Simulation summary

RuNi2Zn3 in P4/mmm; MACE-MPA-0 (machine-learned potential); energy of formation: -0.1 eV/atom
monoclinic In3Al2Bi2 intermetallic in C2/m; PBEsol; bulk modulus: 52 GPa
rhombohedral In2Al5As4P3 in R3m; PBEsol (remark: without LO-TO splitting); top optical phonon: 441 cm-1
fluorite-type LuH2, shear strain of +1.5% between the [001] and [110] directions; PET-OMat-S (machine-learned potential) (remark: without LO-TO splitting); top optical phonon: 1186 cm-1; vs expt.: unstrained LuH2 (Fm-3m): highest zone-centre phonon = 1200 cm⁻¹ (powder, Raman spectroscopy)
trigonal AgGeBi in P3m1, same cell size and shape as AuGeBi; HSE06; computed band gap: 0.0 eV
Y2Pt3PdZn2 in P3m1; PET-OMAD-S (machine-learned potential); bulk modulus: 124 GPa
Hf2MoPd in P4/mmm; HSE06; bulk modulus: 158 GPa
Sr2LaFeO6 in Fm-3m; vdW-DF2 (remark: not the ground state); lowest optical phonon at the zone centre (negative if imaginary): -166.5 cm⁻¹
tetragonal CuAgCdSnS4 in I-4; r2SCAN; energy of formation: -0.5 eV/atom
monoclinic strontium tantalum oxide (SrTaO2) in C2/m; PET-OMat-S (machine-learned potential); volume: 13 Å³/atom
trigonal Hf2CN4 in P-3m1; DD-PBE0; computed band gap: 3.6 eV
orthorhombic Na2SiS3 in Cmc2_1; r²SCAN+D3(BJ)-ATM; energy of formation: -1.2 eV/atom